| Compound | Symmetry | System | Theory | Remark | Result | experimental value |
|---|---|---|---|---|---|---|
| LaAuO | R-3m | (11-20) surface, 8.1 Å film | vdW-DF2 | doubtful: it includes the strain energy of another functional's geometry | surface energy 0.7 J m⁻² | - |
| intermetallic Hf₂Ni | I4/mcm, #140 | - | MACE-MPA-0 (machine-learned potential) | - | atomic volume 18 Å³/atom | volume = 17.95 Å³/atom (diffraction) |
| intermetallic KMg₄Bi₃ | R3̄m, #166 | - | hybrid DFT (HSE06) | doubtful: it includes the strain energy of another functional's geometry | enthalpy of formation -0.4 eV/atom | - |
| intermetallic Nb₅VCoRh | Pmm2, #25 | - | DFT (r2SCAN) | - | polycrystalline shear wave velocity 3.229 km s⁻¹; Debye characteristic temperature from elastic data 426.4 K | - |
| geikielite (MgTiO3) | R-3 | Pd substituting for Ti, 1 in 8 | BLYP | doubtful: it includes the strain energy of another functional's geometry | substitutional energy 9.0 eV | - |
| intermetallic Hf₂WAl₃ | R3̄m, #166 | - | MS-B86bl | - | density of states N(E) averaged over approximately EF ± 0.4 eV 0.614 states/eV per atom | - |
| GeSi₃ | Pmmn, #59 | neutral vacant Si site (next to 2 Ge and 2 Si), supercell of 32 atoms, under silicon-rich conditions | DFT (PBEsol) | - | defect formation energy 3.1 eV | - |
| PdCo₉B₄P₂ | Cmme, #67 | middle impurity pair | r²SCAN+rVV10 | doubtful: it includes the strain energy of another functional's geometry | pair interaction energy (negative = attractive) -0.087 eV | - |
| LaRhNiSi₂ (lanthanum rhodium nickel silicide) | P4/nmm, #129 | - | DFT (PBEsol) | - | enthalpy of formation -1.0 eV/atom | - |
| intermetallic Co₂PdNi₂ | I4/mmm, #139 | (110) facet, slab thickness = 7.2 Å | DFT (r2SCAN) | - | nearest-neighbor distance averaged over all atoms 2.431 Å; slab thickness d between the centres of the outermost atoms 5.841 Å; min. internuclear distance 2.362 Å | - |
| BaAu₃Si (barium gold silicide) | I4mm, #107 | (100) facet, slab thickness = 7.0 Å | TM | doubtful: it includes the strain energy of another functional's geometry | surface energy 0.9 J m⁻² | - |
| Ti₆CN₅ | P3̄m1, #164 | substitutional B impurity at the N site (site 3 of 3), sublattice concentration 1/20 | GAM | - | density of states N(E) averaged over approximately EF ± 0.4 eV 0.394 states/eV per atom | - |
| AuInSb (gold indium antimonide) | F4̄3m, #216 | (110) facet, slab thickness = 4.7 Å | DFT (r2SCAN) | - | calculated electronic band gap 0.0 eV | - |
| Ti₂Zr₂SeS₇ | Cm, #8 | - | GFN1-xTB (tight binding) | doubtful: the gap is so narrow that the bands may be inverted | harmonic mean of the directional hole effective masses 1.090 m_0 | - |
| Zr₃Se₄Te₂ | C2/m, #12 | atomically thin sheet, 1-layer | MS1 | - | VBM depth below vacuum 5.1 eV | - |
| SrAs₂Se₂S₂ | P1, #1 | - | hybrid DFT (HSE06) | - | calculated electronic band gap 2.0 eV | - |
| Rb2NaMgF6 | I4/mmm | Cs substituting for Rb, 1 in 6 | BEEF-vdW | - | density of states N(E) averaged over approximately EF ± 0.4 eV 1.484 states/eV per atom | - |
| intermetallic HfPtAl | P6̄2c, #190 | substitutional Ni impurity at the Pt site (9-fold site), sublattice concentration 1/12 | OFR2 | doubtful: it includes the strain energy of another functional's geometry | substitutional energy 1.1 eV | - |
| Y₆SiTe₃S₂ | C2/m, #12 | - | SG4 | - | density of states N(E) averaged over approximately EF ± 0.4 eV 0.381 states/eV per atom | - |
| Nb₃CoSb (niobium cobalt antimonide) | P2₁/m, #11 | - | DFT (PBEsol) | - | calculated electronic band gap 0.0 eV | - |
| TiCrC | R3m | neutral Cr vacancy, 36-atom cell | r²SCAN+rVV10 | - | density of states N(E) averaged over approximately EF ± 0.4 eV 0.745 states/eV per atom | - |
| ScZr4Cu | P4/mmm | (110) surface, 4.5 Å film | r²SCAN+SOC | - | vacuum work function 3.7 eV | - |
| TaW3S5Se3 | P3m1 | neutral W vacancy (site 1 of 3), 36-atom cell | rVV10 | - | density of states N(E) averaged over approximately EF ± 0.4 eV 0.381 states/eV per atom | - |
| Hf₃AlN (hafnium aluminum nitride) | Cmcm, #63 | substitutional F impurity at the N site, sublattice concentration 1/6 | r²SCAN+SOC | doubtful: it includes the strain energy of another functional's geometry | substitutional energy 0.9 eV | - |